Computed values

We ran r2SCAN+D4 on LuSeCl (Pmmn) and found that its theoretical energy band gap is 2.60 eV.
We ran DFT-r2SCAN on NaSrRh4B4 (F222) and found that its Allen-Dynes logarithmic average frequency ω_ln calculated with the r2SCAN functional is 26.4 meV and its λ⟨ω²⟩ (r2SCAN) is 401 meV².
We ran DFT-r2SCAN on SrNi2Ga5 intermetallic (Immm) and found that its mass density is 6.70 g/cm3, its signed distance to the hull of all other phases (positive above) is 29 meV/atom, its E_coh is 3.63 eV per atom and its electronic DOS g(E_F) is 0.26 per eV per atom.
When zinc vanadium oxide (ZnV2O6) (Pm) is calculated with DFT-r2SCAN (remark: without LO-TO splitting), the top zone-centre optical mode is 1049 cm-1. In experiments on ZnV2O6 (C2/m), the highest zone-centre phonon is 914 cm⁻¹ (powder, Raman).
We ran DFT-r2SCAN on Ba2OI2 (Ibam) and found that its E_form is -2.49 eV per atom.
We ran Boltzmann equation in PET-MAD, on a structure that the potential relaxed and DFT didn't on BaB2Se4 (Cccm) (temperature: 300, grain: 50) and found that its mean lattice thermal conductivity κ_L at 300 K (BTE, machine learning potential) is 2.94 W/(m K), its lattice contribution to the thermal conductivity at 300 K, maximum over all directions (Boltzmann transport, machine-learnt potential) is 5.76 W/(m K), its Boltzmann-transport lattice thermal conductivity κ_l along the poorest-conducting direction at 300 K from a machine-learned force field is 1.25 W/(m K), its anisotropy factor κ_lat(max)/κ_lat(min) at T = 300 K from the BTE with MLIP force constants is 4.61, its mean phonon thermal conductivity κ_ph at 300 K for isotopically pure material (Boltzmann transport, machine-learned force field) is 3.10 W/(m K) and its mean relative phonon linewidth at 300 K (BTE, machine-learning potential) is 1.7 %.
When ZrBeB (Pmma) is calculated with linear response in r2SCAN, the electron-phonon coupling constant is 0.32.
When bismuth vanadium oxide (BiVO4) (P4/nbm) is calculated with DFT-r2SCAN, the E_form is -2.06 eV per atom.